DFT results

Experiment gives SbSI (Pnma) a volume of 29.73 Å³/atom (diffraction). SevenNet-0+D3(BJ) (machine-learned potential) predicts that orthorhombic SbSI (antimony sulfoiodide) in No. 62 has a volume of 29 Å³/atom.
As measured, Ta (Im-3m) has a volume of 18.06 Å³/atom (diffraction). DFT-PBEsol gives cubic Ta (tantalum) in No. 229 a volume of 18 Å³/atom.
LAK gives zinc-blende BeS in F-43m a volume of 15 Å³/atom.
DFT-PBE gives monoclinic Al4N2PSb in No. 6 a volume of 17 Å³/atom.
Measurements on Mg2SiO4 (Fd-3m) find a volume of 9.36 Å³/atom (diffraction). MACE-MPA-0 (machine-learned potential) predicts that γ-magnesium orthosilicate has a volume of 10 Å³/atom.
DFT-PBE gives monoclinic Ge5SiTa3 in No. 5 a volume of 16 Å³/atom.
DFT-PBE predicts that orthorhombic GeO4Sn in No. 31 has a volume of 11 Å³/atom.
DFT-PBE gives orthorhombic Co3Mn in No. 47 a volume of 11 Å³/atom.